* C₃₁H₁₉N₃ (space group Cc): rVV10 shortest distance from H to its first shell of neighbours 1.087 Å, longest distance from H to its first shell of neighbours 1.091 Å
* Li₄CoSn₂S₇ (lithium cobalt tin sulfide) (space group C2): optB86b-vdW (remark: doubtful: the result may owe much to the strain of another method's geometry) mean electron effective mass 3.10 m_e
* Co₄Ni₃Ga intermetallic (space group I4/mmm), (001) plane strained biaxially by -0.5%: PET-OMat-S (machine-learned potential) volume 11.1 Å³/atom
* RuC4O4 (space group Ibam): CAM-B3LYP theoretical band gap 5.79 eV
* Mn₆Cu₂In intermetallic (space group Immm): r2SCAN+rVV10 (remark: not the ground state; doubtful) density of states within about 0.2 eV of the Fermi level 0.719 states/eV per atom
* ordered GaSi₀.₅Ge₀.₅O₃ (space group P31m), pressure: 9 GPa: SevenNet-0 (machine-learned potential) volume 11.7 Å³/atom
* CrCoCuCd intermetallic (space group P4/nmm): DFT (PBEsol) volume 13.3 Å³/atom
* BaZnGa2Ge (space group I-4m2): SOGGA density of states within about 0.2 eV of the Fermi level 0.278 states/eV per atom
* Al2Cu (space group P-3m1): hybrid DFT (HSE06) density of states within about 0.2 eV of the Fermi level 0.245 states/eV per atom
* TaAs₂PO₁₀ (space group Fmmm), pressure: 8 GPa: DFT (r2SCAN) density 6.591 g/cm³, mean distance to the nearest neighbour 1.721 Å, mean distance from the P site to its 6 nearest neighbours 1.671 Å
* Li₂HgSiSe₄ (space group Fmm2): DFT (PBEsol) theoretical band gap 1.25 eV
* kesterite Cu₂ZnGeS₄, -2% axial strain in the [110] direction: DFT (r2SCAN) volume 18.4 Å³/atom
* InAl3P4 (space group P-4m2): hybrid DFT (HSE06) theoretical band gap 2.25 eV
* ordered Nb₃In₀.₅Ga₀.₅ (space group Pm3̄), -1.2% axial strain in the [111] direction: DFT (r2SCAN) volume 17.9 Å³/atom
* La3Fe2N6 (space group I4/mmm): DFT (r2SCAN) density 6.823 g/cm³, mean distance to the nearest neighbour 2.071 Å, lattice constant a 3.868 Å, lattice constant c 19.92 Å, mean distance from the Fe site to its 5 nearest neighbours 1.931 Å
* CdPbAs2 (space group I-42d): PET-MAD-S 1.6 (machine-learned potential) formation energy -0.06 eV/atom
* perovskite SrFeO₃, +2% biaxial strain parallel to (001), zero out-of-plane strain: HLE17 density of states within about 0.2 eV of the Fermi level 0.261 states/eV per atom, spin polarisation near the Fermi level -11.07 %, largest spin moment on one atom 3.494 μB; vs experiment: unstrained SrFeO3 (cubic perovskite, Pm-3m): ordered moment = 2.7 μB (for Fe, 77 K, stoichiometric, helical order)
* PbSe (lead selenide) (space group I4/mmm): r2SCAN+rVV10 volume 31.0 Å³/atom; vs experiment: PbSe (Fm-3m): volume = 28.67 Å³/atom (298 K, diffraction)
* Y₂Ru₂O₇ pyrochlore, -0.5% axial strain in the [001] direction: DFT (r2SCAN) net magnetic moment 0.36 μB/atom
* C₂₆H₁₈Se₂ (space group P1̄): HSE06+D3 lattice constant a 9.881 Å, lattice constant b 10.52 Å, lattice constant c 11.35 Å, density 1.640 g/cm³, mean distance to the nearest neighbour 1.172 Å, shortest distance from H to its first shell of neighbours 1.081 Å; vs experiment: a = 10.598, b = 11.575, c = 9.947 Å (single crystal, 292.2 K, single-crystal X-ray diffraction, on the paper's own axes)
* RuCu₃Al intermetallic (space group I4mm): DFT (PBEsol) (remark: without LO-TO splitting) highest zone-center phonon frequency 303 cm-1
* ScMn₃Cu₁₂ intermetallic (space group P4/mmm): MACE-MPA-0 (machine-learned potential) (remark: not the ground state) bulk modulus 119 GPa
* In₂Al₂Ga₂Te₅Se (space group Cm), +1.5% axial strain in the [010] direction: HSE06+D3 longest distance from Ga to its first shell of neighbours 2.699 Å, mean transverse strain -0.439 %
* TeSe₂ (space group C2): HSE06+D3(BJ) theoretical smallest direct gap 1.090 eV, shear modulus (Hill average) 19.44 GPa, Young's modulus (Hill average) 47.72 GPa, Poisson's ratio (Hill average) 0.227
* CsBiS2 (space group R3m), on the lattice of RbBiS2: DFT (PBEsol) bulk modulus 53 GPa
* IrPb2 (space group Fm-3m), on the lattice of IrSn2: OFR2 density of states within about 0.2 eV of the Fermi level 0.359 states/eV per atom, mean Fermi velocity 8.452 10⁵ m/s
* ordered Li₄Sn₀.₅Ge₀.₅O₄ (space group Amm2), +4.5% [010]/[001] shear strain: DFT (PBEsol) mean electron effective mass 0.58 m_e
* B2 NiTi (space group Pm-3m), at 16 GPa: hybrid DFT (HSE06) theoretical band gap 0.00 eV; vs experiment: NiTi (austenite, Pm-3m) at ambient pressure: band gap = 0 eV (metallic, no gap)
* MgLi2GeS4 (space group I-42m), on the lattice of MgLi2SnS4: DFT (r2SCAN) bulk modulus 33 GPa
* TiNbMo₁₄ intermetallic (space group Cmmm): PET-MAD-S 1.6 (machine-learned potential) volume 15.9 Å³/atom
* ordered Mg₀.₂Hg₀.₄Zn₀.₄Te (space group C222): PET-OMat-S (machine-learned potential) volume 33.4 Å³/atom
* La₂IrO₅ (lanthanum iridium oxide) (space group I4/m), pressure: 2.5 GPa: DFT (r2SCAN) density of states within about 0.4 eV of the Fermi level 0.588 states/eV per atom